Computed values

Cd2SeTe (R-3m) by r²SCAN → volume 25.6 Å³ per atom
palladium selenite (PdSeO3), 2D slab by HSE06@PBE → conduction band minimum below the vacuum level 3.70 eV
RuNbN2 (R-3m) by MACE-MPA-0 (machine-learned potential) → arithmetic mean of the Voigt and Reuss shear moduli 39.07 GPa, E_VRH 111.9 GPa, C11 307.0 GPa, C12 260.3 GPa, C13 219.8 GPa, C33 473.1 GPa
BiSbAs2O10 (P-1), (100) plane strained biaxially by -2% by WC → calculated Eg 1.03 eV
GeSiO4 (Cmmm), +1% [100] uniaxial strain by MACE-MPA-0 (machine-learned potential) → E_strain 1.212 meV/atom, uniaxial normal stress (compression negative) 4.330 GPa
fergusonite lutetium tantalate (C2/c) by PBEsol → lowest zone-center optical phonon frequency (negative if imaginary) 103.4 cm-1, orientationally averaged electronic relative permittivity εr,∞ 4.852, long-wavelength refractive index n∞ averaged over polarisation directions 2.203 [expt.: LuTaO4 (M'-type fergusonite, P2/a, P2/c): electronic permittivity = 4.18 (ceramic, 300 K, infrared reflectivity fit)]
MnFeCoSn (F-43m) by PBEsol → volume 12.8 Å³ per atom
PtNi3Si4 (Pm), +1.2% biaxial strain in the (010) plane by GFN1-xTB (tight binding) (remark: doubtful: it relaxed to a cell whose proportions differ from the given one's by over 8%) → volume 14.6 Å³ per atom